Computed values

Measurements on Pt (Fm-3m) find a work function of 5.65 eV (photoelectric effect and contact potential difference).
Q: What does PBEsol give for the (001) face of platinum (9.9 Å thick film)?
A: The work function Φ is 5.7 eV.

Task: estimate the PBEsol result for the (100) surface of Be3Ni (space group I4/mmm) (9.4 Å film).
Answer: work function Φ 4.8 eV

Task: estimate the PBE result for a slab model of the (100) surface of TiTaSi₂ (thickness t ≈ 7 Å (ordered-cell indices), Zr substitution at the outermost Ti sites).
Answer: work function Φ 3.9 eV

Task: estimate the WC result for the (110) face of tungsten phosphide (space group I4₁md, #109) (4.5 Å thick film).
Answer: work function Φ 4.9 eV

Measurements on In (tetragonal, In type, I4/mmm) find a work function of 4.08 eV.
Task: estimate the BLYP result for the (110) face of fcc indium (8.5 Å thick film).
Answer: work function Φ 3.2 eV

Task: estimate the r²SCAN result for a 2D sheet of ordered AlTa₀.₅Nb₀.₅Te₄ (remark: doubtful).
Answer: work function Φ 4.9 eV

Q: What does optB88-vdW give for the (110) face of Ti₂CN (space group P4/mmm, #123) (12.9 Å thick film)?
A: The work function Φ is 3.9 eV.

Task: estimate the LDA result for the (111) face of LuMg₃ (space group Pm3̄m, #221) (10.4 Å thick film).
Answer: work function Φ 3.7 eV

Experimentally, SrB6 (Pm-3m) has a work function of 2.67 eV (thermionic emission).
Task: estimate the r²SCAN result for the (110) surface of SrB6 (space group Pm-3m) (5.9 Å film) (remark: doubtful).
Answer: work function Φ 4.9 eV

Q: What does PBE give for the (11-20) surface of MgPb (space group R-3m) (7.1 Å film)?
A: The work function Φ is 3.5 eV.

Task: estimate the PBEsol result for the (100) face of Ti₈CN₃ (space group Cmmm, #65) (3.5 Å thick film).
Answer: work function Φ 3.7 eV

Task: estimate the r2SCAN+rVV10 result for a sheet of Zr3TaSe8 (space group P2/m) (2 layers).
Answer: work function Φ 5.2 eV

Task: estimate the PBE result for the (010) face of orthorhombic nickel germanide (space group Pnma, #62) (5.1 Å thick film).
Answer: work function Φ 4.5 eV

Q: What does vdW-DF-C09 give for the (100) face of NiIrSi₂ (space group Pmn2₁, #31) (7.0 Å thick film)?
A: The work function Φ is 4.8 eV.

Task: estimate the PBE result for a 2D sheet of ordered Hf₃TaTe₀.₅S₀.₅Se₇.
Answer: work function Φ 4.9 eV

Task: estimate the LDA result for the (110) face of zinc-blende gallium bismuthide (11.2 Å thick film).
Answer: work function Φ 4.1 eV

Task: estimate the PBEsol result for the (010) face of AlGa₂As₂Sb (space group Imm2, #44) (6.2 Å thick film) (remark: doubtful).
Answer: work function Φ 4.8 eV

Task: estimate the PBE result for a slab model of the (001) surface of zirconium disilicide (~9 Å thick, outermost Zr replaced by Hf).
Answer: work function Φ 4.4 eV

Q: What does LDA give for a slab model of the (001) surface of Ta₂HfGe₂Si₄ (thickness t ≈ 13 Å (ordered-cell indices), Ga substitution at the outermost Si sites)?
A: The work function Φ is 4.4 eV.

Q: What does optB86b-vdW give for the (100) face of PtCoGeSi (space group Pmn2₁, #31) (7.0 Å thick film)?
A: The work function Φ is 4.9 eV.

Task: estimate the PBEsol result for the (101̄0) face of MoVN₂ (space group P3̄m1, #164) (9.6 Å thick film).
Answer: work function Φ 4.4 eV

Task: estimate the LDA result for the (001) face of IrBa₂O₄ (space group I4/mmm, #139) (13.1 Å thick film).
Answer: work function Φ 2.3 eV

Task: estimate the PBE result for the (100) face of PdPtGeSi (space group Pmn2₁, #31) (7.2 Å thick film).
Answer: work function Φ 4.6 eV

When the (11-20) surface of ScB2 (P6/mmm) is measured, the work function is 5 eV (single crystal, (11-20) face, synchrotron X-ray photoemission).
Task: estimate the AM05 result for the (112̄0) face of AlB2-type scandium diboride (7.8 Å thick film).
Answer: work function Φ 3.4 eV

Q: What does PBEsol give for the (110) face of NiPdSi₂ (space group Pmm2, #25) (9.1 Å thick film)?
A: The work function Φ is 4.8 eV.

Task: estimate the LDA result for a 2D sheet of yttrium monochloride (space group R3̄m, #166) (1L).
Answer: work function Φ 5.1 eV

Q: What does PBEsol give for the (100) face of Ru₂YP₂ (space group I4/mmm, #139) (4.0 Å thick film)?
A: The work function Φ is 4.4 eV.

Q: What does PBEsol give for the (112̄0) face of FeCo (space group R3̄m, #166) (6.2 Å thick film)?
A: The work function Φ is 4.4 eV.

Task: estimate the LDA result for the (001) face of NiPd₂RuGe₂ (space group P4̄m2, #115) (19.5 Å thick film).
Answer: work function Φ 4.8 eV

Task: estimate the r²SCAN result for a sheet of NbSeTe (space group P-3m1) (2 layers).
Answer: work function Φ 5.1 eV

Experimentally, Pd (fcc, Fm-3m) has a work function of 5.19 eV (He I UPS).
Task: estimate the PBEsol result for the (0001) face of hexagonal close-packed palladium (4.6 Å thick film).
Answer: work function Φ 5.4 eV

Q: What does optB86b-vdW give for a 2D sheet of ordered Sn₀.₅Ge₀.₅Se₂ (space group P2/m, #10) (3 ML)?
A: The work function Φ is 5.8 eV.